At the PBE0 level, Janus SnSSe (P3m1) shows a theoretical band gap of 2.08 eV. Experiment gives SnSSe (alloy, P-3m1) a band gap of 1.59 eV (nanostructure, diffuse reflectance).